crystal; symmetry; case; functional; net spin moment [μB per atom]; observed
tetragonal UCu2Ge2; P4/nmm, #129; -; rev-vdW-DF2; 0.45; UCu2Ge2 (I4/mmm): saturation moment per atom = 0.348 μB (single crystal, 2 K, SQUID magnetometry)
hexagonal MnTe; P63/mmc, #194; (0001) in-plane biaxial strain of +1%; PBEsol; 0.00; -
trigonal NbMn8Co3; P3m1, #156; -; vdW-DF-C09; 0.28; -
Sr2CuFeO3Se; P4/nmm; on the lattice of Ca2CuFeO3Se; PBEsol; 0.52; -